## ordered Ga<sub>0.5</sub>Al<sub>0.5</sub>P in No. 8, uniaxial [010] strain of -1.2%
GFN1-xTB (tight binding) results
volume per atom: 22 Å³ per atom

## La2CCl in R-3m
PBEsol results
volume per atom: 23 Å³ per atom
measured: volume 23.54 Å³/atom (diffraction)

## CdHgSTe in P3m1
PBE results
volume per atom: 32 Å³ per atom

## cubic hafnium(IV) oxide
LDA results
volume per atom: 10 Å³ per atom
measured: volume 11.15 Å³/atom (diffraction)

## Pb<sub>4</sub>Se<sub>5</sub>Sn in No. 139
PBE results
volume per atom: 30 Å³ per atom

## B<sub>4</sub>Ir<sub>2</sub>Mn<sub>2</sub>Tb in No. 77
PBE results
volume per atom: 12 Å³ per atom

## AuS<sub>2</sub>Sb in No. 156, at 1 GPa
PBE results
volume per atom: 26 Å³ per atom

## cubic perovskite barium metatitanate
PBE results
volume per atom: 13 Å³ per atom
measured: volume 13.61 Å³/atom (diffraction)

## Pb3Hf3N8 in Imm2
r2SCAN results
volume per atom: 14 Å³ per atom

## HfO<sub>2</sub>S<sub>2</sub>Ti in No. 65
PBEsol results
volume per atom: 15 Å³ per atom

## Zn2SeTe in P-4m2
PBE results
volume per atom: 27 Å³ per atom

## purple plague (AuAl2) in Fm-3m, +1.5% uniaxial strain along [001]
PBE results
volume per atom: 19 Å³ per atom
measured: unstrained AuAl2 (Fm-3m): volume 18.00 Å³/atom (diffraction)

## zinc-blende Si<sub>0.5</sub>Ge<sub>0.5</sub> in No. 216
r2SCAN results
volume per atom: 21 Å³ per atom

## NiAgSi4 in P4/mmm, -3% biaxial strain in the (001) plane
SevenNet-0 (machine-learned potential) results
volume per atom: 16 Å³ per atom

## Ti<sub>7</sub>V in No. 187, (0001) biaxial strain, ε = -1%
MACE-MPA-0 (machine-learned potential) results
volume per atom: 17 Å³ per atom

## beta-gallium sesquiselenide in No. 9, (001) biaxial strain, ε = -1.5%
PBEsol results
volume per atom: 24 Å³ per atom
measured: unstrained Ga2Se3 (Cc): volume 24.56 Å³/atom (diffraction)